First-principles data

When Co2TiSn (Fm-3m) is measured, the volume is 13.91 Å³/atom (diffraction). Within r2SCAN, Heusler Co2TiSn (Fm-3m) is found to have an atomic volume of 14 Å³ per atom. Within r2SCAN, Cs3Li2ScF8 (P-3m1) is found to have a density ρ of 4.03 g/cm3, a decomposition energy ΔE_d (compound minus competing phases) of 40 meV/atom and a cohesive energy E_c of 4.56 eV atom⁻¹. Within AMSET without the carriers' screening of phonons (r2SCAN's bands fitted to HSE06's, with spin-orbit coupling), YBi3Te6 (R-3m) (temperature: 900, bands: hse06, carriers: holes, doping: 19) is found to have a thermoelectric power from AMSET for 10¹⁹ holes/cm³ at 900 K of 112 μV K⁻¹, an AMSET power factor S²σ at optimal hole doping at 900 K of 5.3 μW/(cm K²), an AMSET best-axis power factor S²σ at optimal hole doping at 900 K of 5.6 μW/(cm K²), a best-to-worst-axis S²σ ratio at 900 K from AMSET, at the hole concentration that maximises the best-axis S²σ of 1.2 and a ZT_max (p-type, T = 900 K, κ_ph assumed) of 0.36. Within r2SCAN+rVV10, CsCuTe (P63/mmc) is found to have an atomic volume of 33 Å³ per atom. Within GW (G0W0@r2SCAN), Be2PN3 (Cmc2_1) is found to have a calculated bandgap energy of 7.2 eV. Rb9In4As7 (P-1) was studied in r2SCAN, where its density ρ equals 4.10 g/cm3, its decomposition energy ΔE_d (compound minus competing phases) equals 25 meV/atom and its cohesive energy E_c equals 2.39 eV atom⁻¹. Within r2SCAN, Cr3Os7C2 (P-6m2) is found to have a calculated bandgap energy of 0.0 eV. Within r2SCAN, CuGeSiAsTe (P2_1/c) is found to have an atomic volume of 24 Å³ per atom. InTaOF4 (P4/mmm) was studied in HSE06, where its optical dielectric constant equals 2.81, its frequency of the lowest Γ-point optical mode equals -85 cm-1 and its highest phonon frequency at Γ with the non-analytical term correction equals 779 cm-1. Within r2SCAN, Ni3CuGe6 (100) (I4/mmm) (no spin) is found to have an E_surf of 0.7 J/m2. Bi2SiTe4 (R-3m) was studied in r2SCAN+rVV10 (remark: without LO-TO splitting), where its maximum zone-center phonon frequency (no LO-TO splitting) equals 224 cm-1. Within r2SCAN, Mg2HfZr3N6 (10-1) (C2/m) is found to have an E_surf of 1.4 J/m2.